PBE run on Hg6Si2O7 (C2/m) finished: conduction-band effective mass = 0.47 m_0
PBEsol run on ordered Zr0.25Ti0.75O2 (Cm, No. 8), -3% biaxial strain in the (010) plane finished: conduction-band effective mass = 0.61 m_0
r2SCAN+D3(BJ) run on ordered MoSe1.75Te0.25 (Cm, No. 8), +1% uniaxial strain along [001] (remark: doubtful) finished: conduction-band effective mass = 0.60 m_0
PBE run on ordered W0.5Mo0.5O3 (Cmm2, No. 35), at 9 GPa (remark: doubtful) finished: conduction-band effective mass = 0.37 m_0
revPBE+D3(BJ) run on AgP2BiSe6, nanosheet, -3% biaxial strain in its plane (remark: doubtful) finished: conduction-band effective mass = 0.23 m_0
PBE run on SnPt2S6, nanosheet (remark: doubtful) finished: conduction-band effective mass = 1.87 m_0
PBE run on CaAu2O4 (I41/a, No. 88), on the lattice of SrAu2O4 finished: conduction-band effective mass = 3.05 m_0
PBE run on wurtzite GaN finished: conduction-band effective mass = 0.16 m_0 [measured: electron mass = 0.23 m_e (wurtzite, infrared spectroscopy)]
rSCAN run on Hf3ZrO8 (P-43m) finished: conduction-band effective mass = 1.08 m_0
PBE run on Rb5CuSe3 (P-62m) finished: conduction-band effective mass = 0.23 m_0
r2SCAN run on CaZrO2S (P4/mmm, No. 123) finished: conduction-band effective mass = 0.47 m_0
RPBE run on BaSnHf2O6 (Pmm2, No. 25), +1.6% biaxial strain in the (001) plane (remark: doubtful) finished: conduction-band effective mass = 0.90 m_0
LAK run on LaLuY2O6 (Pm), -3% uniaxial strain along [010], other dimensions held finished: conduction-band effective mass = 1.19 m_0
LDA run on PbZnO2 (P4mm, No. 99), +1.2% uniaxial strain along [110] (remark: doubtful) finished: conduction-band effective mass = 0.75 m_0
PBE run on β-quartz SiO2, -0.8% biaxial strain in the (10-10) plane finished: conduction-band effective mass = 0.52 m_0 [measured: SiO2 (amorphous): electron mass = 0.5 m_e (film, tunnelling effective mass, thermally grown thin oxide, Fowler-Nordheim tunnelling)]
PBEsol run on ordered Sn0.2Si0.8C (P3m1, No. 156), +3% uniaxial strain along [1-100], other dimensions held finished: conduction-band effective mass = 0.42 m_0